DFT results

Compound	Symmetry	Case	Theory	Remark	Volume [Å³/atom]	measured
F2HIn	P4/mmm	(001)-plane biaxial strain: -0.8%	PBEsol+D3(BJ)	-	16	-
CHfSiTi	R3m	-	CHGNet 0.3.0 (machine-learned potential)	-	14	-
Fe3Pt2Pd3Cu4	P2/m	-	PET-OMat-S (machine-learned potential)	not the ground state	14	-
ZnAl2O4 spinel	Fd-3m	-	LDA	-	9	volume 9.44 Å³/atom (diffraction)
Cl2Li5PS4	Amm2	(001)-plane biaxial strain: -0.5%	r²SCAN	-	18	-
BaSrTiNbO6	F-43m	-	r²SCAN	-	13	-
chalcopyrite copper indium telluride	-	-	r²SCAN	-	30	volume 29.33 Å³/atom (diffraction)
Al4As2PSb	Pm	-	GFN1-xTB (tight binding)	-	22	-
AgCoCuSn	F-43m	at p = 7.5 GPa	GGA-PBEsol	-	14	-
cesium hafnium iodide	Fm-3m	-	PET-MAD-S 1.6+D3(BJ) (machine-learned potential)	-	43	volume 43.46 Å³/atom (diffraction)
beta-tin silicon	I4_1/amd	-	PBE+D3	-	15	Si (Fd-3m): volume 20.02 Å³/atom (298 K, diffraction)
O6Pb2SnTi	P4mm	-	MACE-MPA-0 (machine-learned potential)	-	14	-
GaIn3SSe3	P3m1	(0001)-plane biaxial strain: +3%	LDA	-	27	-
hexagonal Na3Sb	P63/mmc	-	GGA-PBEsol	-	29	volume 29.48 Å³/atom (diffraction)
Au2PbPSb	Amm2	+3.6% uniaxial strain along [010]	GGA-PBEsol	-	26	-
CoSb6Te2	P-62m	at p = 3 GPa	MACE-MPA-0 (machine-learned potential)	-	26	-
TiSi	P63/mmc	-	LDA	-	16	-
LaNaO6Ru2	P4/mmm	-	SevenNet-l3i5 (machine-learned potential)	-	12	-
SbBP2	P-3m1	-	LDA	-	17	-
YInSc2Al2N6	C2	-	PET-OMAD-S (machine-learned potential)	-	11	-
Ba2O9SrTi3	P4/mmm	-	GGA-PBEsol	-	12	-
CsCl-type cobalt aluminide	-	-	r²SCAN	-	11	-
AsAu3Se4	I-42m	-	vdW-DF-C09	-	26	-
Si2Sn3	R3m	-	MACE-MPA-0 (machine-learned potential)	-	29	-